Simulation summary

| compound | space group | case | functional | remark | computed band-gap energy [eV] | observed |
|---|---|---|---|---|---|---|
| cyclohexasulfur (S) | - | under 1.5 GPa | HLE17 | - | 2.59 | S (Fddd) at ambient pressure: band gap 2.6 eV (300 K) |
| MnFe₂SiGe | P2/m, no. 10 | - | PBEsol+DMFT | - | 0.00 | - |
| La4NiPdN4 | Cmmm | +2.4% biaxial strain in the (001) plane | r2SCAN | - | 0.00 | - |
| AsTe | Fm3̄m, no. 225 | uniaxially strained by -1% along [001] | r²SCAN+D3(BJ) | - | 0.00 | - |
| fcc Ar | - | - | HSE06+D3 | - | 10.18 | band gap 14.16 eV (solid, 4.2 K, exciton absorption series limit) |
| ZnAl₂S₂TeSe | P1, no. 1 | fixed ZnGa₂S₂TeSe cell | PBEsol+U | - | 2.07 | - |
| ordered Hg₀.₆Cd₀.₄S | R3m, no. 160 | - | rMS-RPBEl | - | 0.17 | - |
| Cs₄Li₃AgTi₂Te₈ | C2, no. 5 | +2% (001) biaxial strain, out-of-plane dimension fixed | HSE06 | - | 2.15 | - |
| ordered NbSe₀.₅S₀.₅ | Pmm2, no. 25 | Pmm2 ordered phase, 25% dissimilar pairs | r2SCAN | - | 0.00 | - |
| SnPbTi₂O₆ | Amm2, no. 38 | - | mBJ | - | 1.99 | - |
| Sr₃WO₆ | C2/m, no. 12 | ε_biax = +2% in the (010) plane | r²SCAN0 | - | 5.43 | - |
| In₂Se | Fmm2, no. 42 | under 1.5 GPa | HSE06 | - | 0.00 | - |
| InMoN2 | R-3m | - | vdW-DF-cx | - | 0.00 | - |
| C₇H₄BrNS | P2₁, no. 4 | - | LDA | - | 2.56 | - |
| VSTe | R3̄m, no. 166 | - | HSE06 | - | 0.00 | - |
| CdSiAs₂ | Cm, no. 8 | - | r2SCAN | - | 0.00 | CdSiAs2 (I-42d): band gap 1.55 eV |
| Sc2CF2 | R-3m | +1.5% shear strain between [11-20] and [0001] | LDA | - | 0.87 | - |
| MgLa₂HfO₆ | R3̄, no. 148 | - | r²SCAN0 | - | 7.50 | - |
| PbCdS₂ | P3m1, no. 156 | under 0.5 GPa | PBEsol | - | 1.04 | - |
| FeCo₃B₄ | Pm, no. 6 | uniaxially strained by -2.25% along [010] | OFR2 | - | 0.00 | - |
| Nb₂Sn₃S₁₀ | C2/m, no. 12 | under +1.5% shear between [010] and [100] | HSE06+D3(BJ) | doubtful: the cells may differ in a second way, such as a distortion that only some of them made, so their differences needn't come from the stated change | 0.76 | - |
| InSb₃S₂Te₄ | Pm, no. 6 | - | r²SCAN+rVV10 | - | 0.43 | - |
| ordered PbSnMg₀.₅Cd₀.₅Se₃ | C2, no. 5 | - | r²SCAN0 | - | 1.39 | - |
| Heusler NbCo2Al | Fm-3m | at 2 GPa | HSE06 | - | 0.00 | - |